When Fe incorporated on the Ni sublattice (FeNi) in CoNi2Cu3Al6 (space group Cmmm) (1 in 4) is calculated with GGA-PBEsol, the substitution energy E_sub is 0.6 eV.

We ran HSEsol on a neutral Ru vacancy (VRu) in LaFeRuGe2 (space group I-4m2) (25-atom cell) and found that its density of states within about 0.4 eV of the Fermi energy is 0.377 states/eV per atom, its spin polarisation near the Fermi level is 8.04 %, its net spin magnetization integrated over the cell is 10.51 μB and its largest single-site spin moment (m_max) is 2.906 μB.

When TiPd3 (space group I4/mmm) is calculated with MACE-MPA-0 (machine-learned potential), the ΔEf is -0.6 eV per atom. Measurements on TiPd3 (P63/mmc) find a formation enthalpy of -260 kJ/mol.

We ran r²SCAN on a neutral Si interstitial in Sc2FeSiSn (space group C2/m) (30-atom cell) and found that its density of states within about 0.4 eV of the Fermi energy is 0.591 states/eV per atom.

When Ba2SrMg (space group P4mm) is calculated with HSE, the density of states within about 0.2 eV of the Fermi energy is 1.059 states/eV per atom and the mean Fermi speed is 3.090 10⁵ m/s.

When MgAl2B6 (space group P6/mmm) is calculated with GGA-PBEsol, the incompressibility is 185 GPa.

We ran GGA-PBEsol on Pt4Mg5Ga (space group C2/m) and found that its density of states within about 0.4 eV of the Fermi energy is 0.412 states/eV per atom and its mixing energy relative to Pt2Mg3 and Pt2Ga3 in the P-3m1 structure is -15.33 meV atom⁻¹.

When BaAgBi (100) (space group P4/nmm) (10.0 Å film) is calculated with GGA-PBEsol, the E_vac − EF is 3.0 eV.